DFT results

ordered PbS0.75Se0.25 (space group R-3m), neutral S-site vacancy (V(S)) (site 2 of 2), 32-atom cell, μ_i = μ_i(pure element) by r²SCAN -> defect formation enthalpy ΔH_f 2.55 eV
AlB2-type magnesium diboride by r2SCAN+D3(BJ) -> N(E) within ~0.4 eV of E_F 0.212 states/eV per atom
rutile VO2 (space group P42/mnm), (100) surface, 4.5 Å film by LDA -> calculated electronic band gap 0.00 eV; vs expt.: bulk VO2 (monoclinic M1, P21/c): band gap = 0.7 eV (approximate, insulating phase below 68 C)
B2 RuTi (space group Pm-3m), Cd on the Ru site (Cd(Ru)), site fraction 1/16 by r2SCAN+SOC -> N(E) within ~0.4 eV of E_F 0.334 states/eV per atom
MgSrBa2 (space group P4/mmm) by r2SCAN+SOC -> N(E) within ~0.2 eV of E_F 1.170 states/eV per atom, average v_F 2.711 10⁵ m/s
Zn4CdSeS3Te (space group C2) by SevenNet-l3i5 (machine-learned potential) -> heat of formation -0.67 eV/atom
orthorhombic magnesium metasilicate perovskite, Br on the O site (Br(O)) (4-fold site), site fraction 1/24 by PBEsol (remark: doubtful) -> total magnetization of the cell 0.228 Bohr magnetons, maximum atom-resolved spin moment 0.011 Bohr magnetons
Hf8Si (space group I4/mmm), (100) slab, 9.3 Å thick by PET-OMat-S (machine-learned potential) -> surface energy γ 1.82 J m-2
BaVNiAs2 (space group I-4m2), (100) surface, 4.0 Å film by MACE-MPA-0 (machine-learned potential) -> surface energy γ 0.84 J m-2
Mg5IrPt4 (space group P4/mmm), neutral Ir vacancy, 40-atom cell by mBEEF -> N(E) within ~0.4 eV of E_F 0.301 states/eV per atom
Ga2InAg3Se6 (space group C2/m) by HSE06 -> N(E) within ~0.4 eV of E_F 0.208 states/eV per atom
Ga9Fe2La (space group P6/mmm), neutral Ga self-interstitial (Ga(i)), 24-atom cell, μ_i = μ_i(pure element) by r²SCAN -> defect formation enthalpy ΔH_f 1.49 eV
CaYAuGe (space group F-43m), (110) surface, 7.5 Å film by r²SCAN -> work function Φ 3.44 eV
PdGeSe (space group Pca21) by PET-OMat-S (machine-learned potential) -> Voigt–Reuss–Hill shear modulus 39.10 GPa, E_Hill 103.1 GPa, frequency of the highest optical mode at Γ in the computed cell 228.8 cm^-1, Poisson's ratio (Voigt–Reuss–Hill average) 0.319, longitudinal acoustic velocity (polycrystalline average) 4.442 km/s, polycrystalline shear wave velocity 2.292 km/s
Mo5NbTi (space group Fmm2), (100) slab, 7.9 Å thick by PBEsol -> work function Φ 3.94 eV
Al10CuCoW4 (space group Pmmm), Ge on the Al site (Ge(Al)) (next to 6 Al, 1 Co, 1 Cu and 4 W), 10% Ge doping by PBEsol+DMFT -> largest paramagnetic-state d-shell local moment at long times 0.985 Bohr magnetons, largest instantaneous d-electron local moment 1.576 Bohr magnetons
RhCoPt2 (space group R-3m), (11-20) surface, 5.4 Å film by HSEsol (remark: doubtful: it includes the strain energy of another functional's geometry) -> surface energy γ 2.33 J m-2
SnPd6Te2 (space group I4mm), (100) slab, 4.0 Å thick by MACE-MPA-0 (machine-learned potential) -> surface energy γ 0.83 J m-2
HfTaS3Se, Nb substituting for Ta in a sheet, 1 in 6 by r²SCAN -> a-axis length 3.531 Å, unit-cell edge length b 6.153 Å, separation of the outermost nuclei along the surface normal 3.235 Å, doped-site bond distance d_avg, averaged over the 6 nearest neighbours 2.568 Å, areal strain based on area per atom 0.265 %
Ca2MgAg3 (space group P-3m1), Na substituting for Ca (site 2 of 3), 1 in 12 by HISS -> N(E) within ~0.4 eV of E_F 0.408 states/eV per atom
Sn4PdPtCa2 (space group Amm2), Ag on the Pd site (Ag(Pd)), site fraction 1/4 by vdW-DF3-opt1 -> N(E) within ~0.4 eV of E_F 0.352 states/eV per atom
ScYSb2 (space group P-3m1), (11-20) slab, 12.6 Å thick by HSEsol -> work function Φ 4.21 eV
lead metagermanate (PbGeO3) (space group Pm-3m) by PBEsol -> V/N 11.3 Å³ per atom; vs expt.: PbGeO3 (R-3): volume = 17.08 Å³/atom (293 K, diffraction)
Na2RbCsSe2 (space group P4mm), neutral Rb-site vacancy (V(Rb)), 24-atom supercell by mTASK -> total magnetization of the cell 0.996 Bohr magnetons, maximum atom-resolved spin moment 0.149 Bohr magnetons
La4Ba2As3N2 (space group I4/mmm) by PET-MAD-S 1.6 (machine-learned potential) -> frequency of the lowest Γ-point optical mode (negative values denote imaginary frequencies) 30.10 cm^-1
UBaSi2O8 (space group Cmcm), neutral O-site vacancy (V(O)) (site 2 of 5), 24-atom supercell by PBEsol -> total magnetization of the cell 2 Bohr magnetons
Al2PdPtCa (space group P4/nmm) by r²SCAN -> N(E) within ~0.4 eV of E_F 0.448 states/eV per atom
Au3Al3SeS5 (space group Cm) by r²SCAN (remark: doubtful) -> hole effective mass m_h* harmonically averaged over directions 0.617 mₑ
NaCd4P3 (space group R-3m), (11-20) surface, 4.3 Å film by PBEsol+D3(BJ) -> ionization potential (IP) 3.37 eV
ordered Sc0.5In0.5N (space group P3m1), (11-20) slab, 7.1 Å thick by MACE-MPA-0 (machine-learned potential) -> surface energy γ 1.32 J m-2
AgAuF6 (space group R-3) by HSE06 -> calculated widest band gap in the vicinity of the Fermi level 0.643 eV, calculated electronic gap between occupied and empty levels 0.643 eV
CrGaSe3 (space group Cmc21) by r2SCAN+rVV10 -> V/N 22.4 Å³ per atom; vs expt.: CrGaSe3 (Pnma): volume = 23.41 Å³/atom (diffraction)